DFT results

Crystal  Space group  Theory  Computed electronic band gap [eV]  observed
B3N3H2  Pmmn  HSE06 hybrid DFT  5.47  -
TlAlF4  P4/mmm  HSE06 hybrid DFT  5.51  -
LaTaON2  Pna2_1  HSE06 hybrid DFT  2.07  LaTaON2 (monoclinic perovskite, C2/m): band gap 1.95 eV (powder, UV-vis diffuse reflectance)
CaPbSe2  R-3m  HSE06 hybrid DFT  1.99  -
half-Heusler LiZnAs  -  HSE06 hybrid DFT  1.59  band gap 1.51 eV
W2TeSeS2  Pm  r²SCAN+rVV10  1.10  -
Sr2RhVO6  I4/m  HSE06 hybrid DFT  1.67  -
Rb2Se5  P2_12_12_1  G0W0 with spin-orbit coupling  1.97  -
ZnO  Pnma  HSE06 hybrid DFT  2.61  ZnO (phase not stated): band gap 3.2 eV (probably optical gap)
AgZn2GaSe4  I-4  DD-RSH-CAM with spin-orbit coupling  1.97  -
Cs6Ta5ReOCl4F30  P1  HSE06 hybrid DFT  2.90  -
Zn4Si10O23F2  C2  HSE06 hybrid DFT  5.80  -